r2SCAN gives Sr2Ca3Si7 [P-62m] a volume per atom of 23.4 Å³/atom. r2SCAN gives YCo2Ga5 [Immm] a volume per atom of 16.0 Å³/atom. r2SCAN gives Y3Pd3Cu [Imm2] a volume per atom of 21.2 Å³/atom. r2SCAN predicts that Pt9InSb2 [P4/mmm] has a volume per atom of 16.5 Å³/atom. r²SCAN+rVV10 predicts that C18H16O4S2 [P-1] has a volume per atom of 9.3 Å³/atom. Experiment gives it a volume of 10.18 Å³/atom (293 K, diffraction). r2SCAN gives Rb2Pu2F7 [Cmmm] a volume per atom of 19.9 Å³/atom. r²SCAN+rVV10 predicts that Cs2PtCl4F2 [I4/mmm] has a volume per atom of 26.6 Å³/atom. r²SCAN+rVV10 predicts that C16H16BrNO [P2_1] has a volume per atom of 9.6 Å³/atom. r2SCAN predicts that Zr2CuZn [P4/mmm] has a volume per atom of 17.8 Å³/atom. r2SCAN gives Na4CuTeO6 [C2/c] a volume per atom of 11.8 Å³/atom. r2SCAN predicts that Mg4AuGe [P4/mmm] has a volume per atom of 21.7 Å³/atom. r2SCAN gives CaMgPt2 [Pmmm] a volume per atom of 18.0 Å³/atom.